compound & symmetry & case & method & remark & result & measured \\
\hline
trigonal Sc3B5N8 & P3m1 & - & r2SCAN+SOC & doubtful: it includes the strain energy of another functional's geometry & enthalpy of formation -0.42 eV/atom & - \\
In2GaSb3 & P3m1 & - & SevenNet-l3i5 (machine-learned potential) & - & bulk elastic modulus 35 GPa & - \\
cubic Mn3Ga & Pm-3n & - & PBEsol & not the ground state; doubtful & near-Fermi-level density of states (DOS, window half-width ≈ 0.2 eV) 1.433 states/eV per atom & - \\
trigonal ordered Ti0.5Zr0.5S2 & P-3m1 & - & PBE+D3(BJ) & - & calculated band gap 0.00 eV & - \\
orthorhombic Li2HOCl & Pnma & - & LAK & - & volume per atom 14.5 Å³ per atom & - \\
rhombohedral SbFeO3 & R3c & +0.5% isotropic strain within the (0001) plane & PBEsol & doubtful & calculated band gap 0.97 eV & - \\
rhombohedral Bi2Se3 & - & - & PBEsol+D3 & - & calculated band gap 0.00 eV & band gap 0.2 eV (trigonal layered, optical measurement) \\
zinc-blende ZnSe & F-43m & - & rev-vdW-DF2 & - & G_VRH 25.74 GPa; E_VRH 67.40 GPa; Hill-averaged Poisson ratio 0.309; speed of sound (longitudinal, polycrystalline) 4.278 km s⁻¹; aggregate shear-wave velocity VS 2.248 km s⁻¹ & shear modulus 28.5 GPa (polycrystal), Young's modulus 71 GPa (298 K, Irtran 4), Poisson's ratio 0.28 (sphalerite, CVD material), longitudinal speed of sound 4.58 km/s, transverse speed of sound 2.46 km/s \\
trigonal ordered Ga0.5Al0.5 & P-3m1 & +3.6% biaxial (0001) strain at constant perpendicular cell length & PBE & doubtful & strain energy 18.71 meV/atom & - \\
rhombohedral LuGa2AlSe6 & R3 & - & PBEsol & - & calculated band gap 0.52 eV & - \\
monoclinic LaYNb2O8 & C2 & - & MACE-MPA-0+D3(BJ) (machine-learned potential) & without LO-TO splitting & top zone-centre optical mode 775 cm-1 & - \\
Ru2Co2NiSi10 & R3m & +0.75% uniaxial strain along [0001] & SevenNet-0 (machine-learned potential) & - & strain energy 0.203 meV/atom; σ (uniaxial, tension positive) 0.636 GPa & - \\